Simulation summary

Experimentally, LaTl (Pm-3m) has a volume of 30.49 Å³/atom (diffraction). DFT-r2SCAN predicts that B2 LaTl has a cell volume per atom of 31.5 Å³ per atom.
DFT-r2SCAN predicts that tetragonal Ga4InP5 in I-4, No. 82 has a cell length a of 8.755 angstrom and a c-axis lattice parameter of 5.544 angstrom.
In the lab, Ag2HgS2 (P21/c) shows a = 4.039, b = 8.005, c = 6.581 Å (diffraction, on the paper's own axes) and a density of 7.85 g/cm³ (imiterite). DFT-HSE06 predicts that imiterite Ag2HgS2 has a cell length a of 4.123 angstrom, a lattice parameter b of 7.984 angstrom, a c-axis lattice parameter of 6.774 angstrom, a crystal density of 7.578 g/cm^3, a mean nearest-neighbour distance of 2.438 angstrom and a conventional unit-cell parameter β of 109.2 degrees.
HISS predicts that the (10-10) surface of PdSn in P63/mmc (10.6 Å film) has a work function Φ of 4.48 eV.
DFT (LDA) gives monoclinic Mo3Se6Te2V in Pm, No. 6 (remark: doubtful: it includes the strain energy of another functional's geometry) a heat of formation of -0.60 eV per atom.
DFT-HSE06 predicts that tetragonal Co4Cu4Ru in I4/mmm, No. 139 has a density of states within about 0.4 eV of the Fermi energy of 0.315 states/eV per atom, a degree of spin polarisation around EF of -38.12 % and a highest spin magnetic moment among all atomic sites of 2.223 Bohr magnetons.
r2SCAN+D3(BJ)-ATM gives monoclinic Hf2N3Zr2 in C2/m, No. 12 a heat of formation of -1.74 eV per atom.
DFT-PBEsol predicts that the point defect Cr_In in tetragonal CdIn2O4 in I41/amd, No. 141 (site fraction 1/8) (remark: doubtful: the moment doesn't fit the electron count, so bands are partly filled on this k-mesh) has a theoretical largest spacing between adjacent energy levels near the Fermi level of 1.182 eV and a theoretical HOMO-LUMO energy gap ΔEHL of 0.000 eV.